Within PBE, the (100) surface of Ti3TaNi2Al6 (P2/m) (6.7 Å film) (remark: doubtful: it includes the strain energy of another functional's geometry) is found to have a surface energy of 1.6 J m-2.

A substitutional nickel dopant in ferrite (iron) (doped with 3.12% nickel) was studied in PBE, where its a equals 2.837 angstrom, its ⟨dNN⟩ (dopant site, 8-fold coordination) equals 2.466 angstrom and its volume change per atom equals 0.607 %.

In3P2Sb (#156) was studied in PET-OMAD-S (machine-learned potential), where its C44 equals 22.77 GPa, its Hill-averaged Poisson ratio equals 0.303, its calculated Vickers hardness (empirical relation) equals 3.662 GPa, its longitudinal wave velocity of the polycrystalline aggregate equals 4.074 km s⁻¹, its polycrystalline transverse sound velocity equals 2.164 km s⁻¹ and its Debye temperature (elastic) equals 236.4 K.

In experiments on undoped GaAs0.6P0.4 (alloy, F-43m), the band gap is 1.91 eV (300 K). Within PBE+D3, a neutral As vacancy (site 1 of 2) in Ga5P2As3 (I-4m2) (30-atom cell) is found to have a computed width of the largest electronic gap close to EF of 0.699 eV and a computed energy gap between occupied and unoccupied states of 0.000 eV.